Computed values

r2SCAN predicts that CrAg5 [Cmmm] (remark: without LO-TO splitting) has an ω_max(Γ) of 185 cm^-1. r2SCAN predicts that tetragonal ordered Mg0.5Hg0.25Zn0.25Te [#121] has a theoretical band gap E_g of 1.46 eV. vdW-DF3-opt1 gives rhombohedral GeSbTe3 [#160] an atomic volume of 29.5 Å^3/atom. r²SCANh predicts that orthorhombic MgSO4 [#31] has a theoretical band gap E_g of 7.66 eV. LDA predicts that ZnSbI [Cmcm] has a ΔE_f of -0.43 eV per atom. r2SCAN gives tetragonal SrGaN [#129] a ρλ along the c-axis of 60.75 10⁻¹⁶ Ω m². PET-OMat-S (machine-learned potential) predicts that RuNbCN [Amm2] has a ΔE_f of -0.08 eV per atom. PBEsol+D3 predicts that tetragonal ordered Rb3Au2Br0.5Cl0.5 [#139] has an atomic volume of 29.2 Å^3/atom. r²SCANh predicts that rhombohedral Be3Zn2SeTe4 [#160] ([11-20] axis strained uniaxially by -1.5%) has a theoretical minimum direct band gap of 2.200 eV. HSE03 predicts that Ta8Cu [I4/mmm] has an atomic volume of 17.5 Å^3/atom. HSE06 predicts that trigonal Hf2SnPtS8 [#156] has a theoretical band gap E_g of 1.53 eV. MACE-MPA-0 (machine-learned potential) predicts that triclinic ordered Pt5Si0.5Ge0.5 [#2] has a ΔE_f of -0.24 eV per atom. r2SCAN gives orthorhombic TiVRhPt [#47] a crystallographic density D_x of 11.50 g/cm^3, a mean nearest-neighbor separation of 2.705 Å, a V–neighbour distance averaged over the 12 closest atoms of 2.727 Å and a Ti–neighbour distance averaged over the 12 closest atoms of 2.727 Å. HSE06 gives tetragonal SrAu2O2 [#141] an atomic volume of 17.8 Å^3/atom. PET-OMat-S (machine-learned potential) gives cubic VZn7 [#225] a longitudinal sound speed in the polycrystalline material of 4.104 km/s, a S-wave velocity of the polycrystalline material of 2.091 km/s and a Θ_D (elastic) of 285.2 K. r2SCAN predicts that trigonal CaIrRhO6 [#149] has a lowest zone-centre optic mode frequency (negative when imaginary) of -194.4 cm^-1. TM predicts that CaMgAl [P-62m] (remark: doubtful) has an average DOS within approximately ±0.2 eV of the Fermi level of 0.539 states/eV per atom. PBEsol predicts that monoclinic K2ScSbTe3S [#6] ([001] axis strained uniaxially by -1.2%) has a lowest zone-centre optic mode frequency (negative when imaginary) of 45.12 cm^-1, an ε_∞ (isotropic average) of 9.755 and a static refractive index n(0) averaged over directions of 3.123. PET-OMat-S (machine-learned potential) predicts that Au2Cd3 [P-3m1] has a ΔE_f of -0.19 eV per atom. PBEsol gives orthorhombic Pt2B [#58] a lowest zone-centre optic mode frequency (negative when imaginary) of 59.60 cm^-1, a λ_ep of 0.364 and an electron mean free path at 300 K of 10.77 nm. LDA predicts that orthorhombic ordered AlP0.2As0.4Sb0.4 [#44] has a ΔE_f of -0.36 eV per atom. PBEsol predicts that Mg6CuGa [I4/mmm] has an atomic volume of 19.6 Å^3/atom. r²SCAN+D3(BJ)+SOC gives monoclinic ScInTe3 [#11] an atomic volume of 33.6 Å^3/atom. PET-OMat-S (machine-learned potential) predicts that trigonal Ga3NPSb [#156] (sheared by +2.25% between the [0001] and [11-20] axes) has an E(ε) − E(0) of 0.906 meV/atom and a shear stress σ_s of 0.646 GPa. HSE06 predicts that tetragonal ZrVGa [#139] has an atomic volume of 17.1 Å^3/atom. MS2 gives monoclinic Al2BiSbTe4 [#10] an average DOS within approximately ±0.2 eV of the Fermi level of 0.467 states/eV per atom. HSE06 gives BSi2P [I-42d] a theoretical band gap E_g of 0.97 eV. r²SCAN+D3(BJ) gives cubic Ba2AlBiO6 [#225] an atomic volume of 13.3 Å^3/atom. vdW-DF2 gives cubic Tl3VS4 [#217] an atomic volume of 30.5 Å^3/atom. In the lab, it shows a volume of 26.41 Å³/atom (diffraction). LDA predicts that monoclinic Sr2SiSe5 [#8] has a hole effective mass (harmonic mean over directions) of 0.417 m_e. r2SCAN predicts that monoclinic GaBN2 [#8] has a bulk elastic modulus of 261 GPa. r2SCAN gives rhombohedral Lu2Se3 [#167] an atomic volume of 27.0 Å^3/atom.